formula & symmetry & case & theory & remark & result & measured \\
\hline
NbZrN2 & P4/mmm, no. 123 & - & PET-MAD-S 1.6 (machine-learned potential) & - & V/N 11.5 Å³/atom & - \\
RbTe2Se6 & R-3m, no. 166 & under 3 GPa & PBEsol & - & V/N 30.6 Å³/atom & - \\
GaIn2As3 & P3m1, no. 156 & P3m1 ordered phase, 33% dissimilar pairs & PBE0 & - & calculated band gap 0.37 eV & - \\
AgPdRb2F6 & I4/mmm, no. 139 & -1% uniaxial strain parallel to [001] & PET-MAD-S 1.6 (machine-learned potential) & - & V/N 16.2 Å³/atom & - \\
In2ClI & Amm2, no. 38 & [010] axis strained by +1.5%, remaining dimensions unchanged & rev-vdW-DF2 & - & average nearest-neighbour interatomic distance 3.014 Å; shortest I–X distance (X in the first shell) 3.205 Å; maximum first-shell I–neighbour separation r_max 3.346 Å & - \\
fluorite TiO2 & - & - & revTPSS & doubtful: it includes the strain energy of another functional's geometry & E_form -2.78 eV atom⁻¹ & TiO2 (P42/mnm): formation enthalpy = -943.9 kJ/mol (298 K, CODATA review of thermochemical data) \\
La2HgPbSi2 & Imm2 & +1.5% uniaxial strain along [100] & PBE & - & D(E) averaged from about 0.2 eV below to about 0.2 eV above EF 0.363 states/eV per atom & - \\
wurtzite InN & - & -1.5% uniaxial strain parallel to [0001] & vdW-DF-cx & without LO-TO splitting & highest Γ-point phonon frequency 542 cm-1 & InN (F-43m): highest zone-centre phonon = 457 cm⁻¹ (film, Raman scattering) \\